Computed values

According to PBEsol, ordered Hg0.125Zn0.875S0.75Se0.25 [P3m1, trigonal] has a volume per atom of 20.7 Å3/atom.
At the SevenNet-l3i5 (machine-learned potential) level, Ti5Co7 [P-3m1, trigonal] shows a K0 of 193 GPa.
According to rVV10, C18H12N2Te2 [C2, monoclinic] has an orientationally averaged effective hole mass (harmonic average) of 2.476 m0.
According to PET-OMat-S (machine-learned potential), omega-phase Ti (+0.5% [0001] uniaxial strain) has a volume per atom of 17.2 Å3/atom. In the lab, unstrained Ti (P63/mmc) shows a volume of 17.66 Å³/atom (diffraction).
According to PET-MAD-S 1.6 (machine-learned potential), Zr2Ga3 [Cmcm, orthorhombic] has a formation energy of -0.62 eV atom⁻¹.
At the SevenNet-l3i5 (machine-learned potential) level, Ni3In2 [Fddd, orthorhombic] shows a wavenumber of the lowest-lying optical phonon at the Brillouin zone centre (negative if imaginary) of -55.19 1/cm.
At the r²SCAN level, Al2CuAgO4 [P-6m2, hexagonal] shows a formation energy of -2.28 eV atom⁻¹.
According to LDA, RbZrBr3 [P63/mmc, hexagonal] (remark: without LO-TO splitting) has a highest Γ-point phonon frequency of 229 1/cm.
According to r²SCAN, Cd3SbBr3 [Pm-3m, cubic] (ε_biax = -1.2% in the (111) plane) has a reflectivity at 589 nm of 26.33 %, a real refractive index (589 nm) of 2.861, a k at 589 nm of 0.792, a real refractive index (193 nm) of 1.453 and a k at 193 nm of 1.171.
At the LAK level, ordered Mg0.75Zn0.25Sn0.5Si0.5O3 [P1, triclinic] (remark: doubtful: the cell isn't fully relaxed) shows an orientationally averaged effective hole mass (harmonic average) of 2.749 m0.
At the PBEsol level, YSc2Al3N6 [Cm] shows a mass per unit volume of 4.532 g/cc, an average nearest-neighbor distance ⟨dNN⟩ of 2.085 Å, an a-axis length of 16.00 Å, a length of lattice vector b of 3.073 Å, a unit cell dimension c of 5.410 Å and a lattice angle β of the conventional cell of 108.7 deg.
According to HSE06+D3, POCl3 [Pmn21, orthorhombic] (at 4.5 gigapascals) has a computed band gap Eg of 6.36 eV.
At the LDA level, AgGa [Pm-3m, cubic] shows a volume per atom of 16.4 Å3/atom. As measured, it has a volume of 15.94 Å³/atom (diffraction).
According to PBEsol, GdLuO3 [P63/mmc, hexagonal] (at the lattice parameters of GdScO3) has a largest on-site spin moment of 6.761 Bohr magnetons.
According to OFR2, Ta2Co [I4/mcm] (remark: doubtful: the average over energy may be far from the value at the Fermi level itself, and can even change the other way) has a density of states N(E) averaged over approximately EF ± 0.2 eV of 0.873 states/eV per atom.
According to PET-OMat-S (machine-learned potential), Zr2W3TiC6 [P4mm] (-1% biaxial strain in the (100) plane) has a strain-induced change in total energy of 3.920 meV per atom and a ⟨σ∥⟩ (tension positive) of -5.604 GPa.
According to HSE06, Mn4PtPd2Ni3 [P4mm] (remark: doubtful: it relaxed to a cell whose proportions differ from the given one's by over 8%) has a formation energy of -0.45 eV atom⁻¹.
According to CHGNet 0.3.0 (machine-learned potential), Mg3HgN2O [P4/mmm, tetragonal] has a volume per atom of 12.0 Å3/atom.
According to HSE06, Zr4FeNi [I422, tetragonal] has a stiffness matrix element C33 of 201.8 GPa, a stiffness matrix element C44 of 36.44 GPa and a Poisson's ratio from the Hill-averaged bulk and shear moduli of 0.422.
According to rev-vdW-DF2, ordered Zr0.75Hf0.25Se0.5Te1.5 [P2/m, monoclinic] (ε_biax = -1.2% in the (010) plane) has a volume per atom of 28.2 Å3/atom.
According to optB88-vdW, CaTiIrAl [P-42m, tetragonal] (remark: doubtful: it includes the strain energy of another functional's geometry) has a ΔE relative to the F-43m configuration of 71.38 meV per atom.
At the r²SCAN level, L10 NbIr (+2% [001] uniaxial strain) shows an a-axis length of 2.842 Å, a unit cell dimension c of 3.953 Å, a mass per unit volume of 14.83 g/cc, an average nearest-neighbor distance ⟨dNN⟩ of 2.819 Å, a smallest first-neighbour distance of niobium of 2.819 Å and a longest Nb bond length in the first coordination shell of 2.842 Å. In experiments on unstrained NbIr (L1_0, P4/mmm), the density is 15.2 g/cm³. In experiments on unstrained NbIr (P4/mmm), a = 2.848, c = 3.859 Å (diffraction).
According to HSE06+D3, C9H11ClN2O [P-1] (at 0.5 GPa) has a computed minimum direct energy gap of 3.785 eV.
According to PET-OMat-S (machine-learned potential), MgCd2ZnTe4 [R3m] (R3m order with 30% unlike pairs) has a stiffness matrix element C44 of 11.95 GPa, a Γ-point frequency of the computational cell's topmost phonon branch of 261.0 1/cm, a total energy minus that of the R3m configuration in which 40% of pairs are unlike of 0.973 meV per atom, a Poisson's ratio from the Hill-averaged bulk and shear moduli of 0.329, a speed of sound (longitudinal, polycrystalline) of 3.289 km s⁻¹ and a transverse sound velocity vt of the polycrystalline aggregate of 1.659 km s⁻¹.